[DFT-r2SCAN] Y2BeSi2 [Pmm2]: formation energy = -0.77 eV/atom
[r2SCAN+rVV10] MgPNS2 [I41/a]: formation energy = -0.91 eV/atom
[r2SCAN+U] monoclinic CsCuMgF₆ [Cm]: formation energy = -2.74 eV/atom
[DFT-r2SCAN] monoclinic ruthenium oxide [P2₁/m]: formation energy = -0.97 eV/atom; vs expt.: RuO2 (tetragonal, P42/mnm): formation enthalpy -305 kJ/mol (298 K)
[DFT-r2SCAN] La2ScN3 [C2/m]: formation energy = -1.67 eV/atom
[r2SCAN+U] triclinic CoPd₂ZrO₆ [P-1]: formation energy = -1.64 eV/atom
[DFT-r2SCAN] Zr3O2 [Imm2]: formation energy = -2.32 eV/atom
[DFT-HSE06] monoclinic Ca₃NbO₅ [P2₁/c]: formation energy = -2.90 eV/atom
[DFT-r2SCAN] monoclinic Cr₂Si [C2/m]: formation energy = -0.14 eV/atom
[DFT-r2SCAN] triclinic HgAs₂S₄ [P1]: formation energy = -0.16 eV/atom
[r2SCAN+rVV10] monoclinic AgGaSn₂Bi₄ [Cm]: formation energy = 0.02 eV/atom
[DFT-r2SCAN] monoclinic oxovanadium(V) phosphate [P2₁/m], NM calculation: formation energy = -2.24 eV/atom; vs expt.: VPO5 (phase not stated): formation enthalpy -1658.5 kJ/mol, or -2.4556 eV/atom (298 K)
[DFT-r2SCAN] rhombohedral HfV₂Co [R-3m]: formation energy = -0.11 eV/atom
[DFT-r2SCAN] NaCa3Mn4Te8 [R-3m]: formation energy = -1.05 eV/atom
[DFT-r2SCAN] triclinic magnesium molybdate [P-1]: formation energy = -2.49 eV/atom; vs expt.: MgMoO4 (C2/m): formation enthalpy -329.9 kcal/mol (298 K)
[r2SCAN+rVV10] rhombohedral Hf₂PNS [R-3m]: formation energy = -1.66 eV/atom
[DFT-r2SCAN] trigonal BaPt₃Zn₂P₂ [P-3m1]: formation energy = -0.67 eV/atom
[DFT-r2SCAN] LuNbO3 [Pbca]: formation energy = -3.29 eV/atom
[DFT-r2SCAN] hexagonal Ba₂CrRuO₆ [P6₃mc]: formation energy = -2.36 eV/atom
[r2SCAN+rVV10] monoclinic BiMoS₃ [P2₁]: formation energy = -0.66 eV/atom
[DFT-r2SCAN] monoclinic Ca₃Ga₃As₄ [P2/m]: formation energy = -0.93 eV/atom
[DFT-r2SCAN] orthorhombic YAg₃ [Pmmn], NM calculation: formation energy = -0.25 eV/atom
[r2SCAN+rVV10] monoclinic Ti₂Ni₃Bi₃ [Cm]: formation energy = -0.25 eV/atom
[DFT-r2SCAN] LaMgNiN3 [Pmmn]: formation energy = -0.49 eV/atom
[r2SCAN+rVV10] monoclinic Au₂Sn₂O₃ [P2₁/c]: formation energy = -1.20 eV/atom
[r2SCAN+rVV10] triclinic Ga₂O₂(SeO₃) [P-1]: formation energy = -1.60 eV/atom
[DFT-r2SCAN] FeSe2 [P-421m]: formation energy = -0.15 eV/atom; vs expt.: FeSe2 (Pnnm): formation enthalpy -0.376 eV per atom (give or take 0.052, at 298 K)
[r2SCAN+rVV10] tetragonal Y₂Sc₂ZrP₃ [P4/nmm]: formation energy = -1.29 eV/atom
[r2SCANh] monoclinic calcium dicarbide [P2]: formation energy = -0.06 eV/atom; vs expt.: CaC2 (C11, I4/mmm): formation enthalpy -59.8 kJ/mol, or -0.207 eV/atom (298 K)
[r2SCAN+rVV10] Bi2Ga4O8(O2) [Pnma]: formation energy = -1.74 eV/atom
[r2SCAN+U] triclinic AgNiFe₉F₃₀ [P-1]: formation energy = -2.53 eV/atom
[r2SCAN+rVV10] NbSe [P4/nmm]: formation energy = -0.67 eV/atom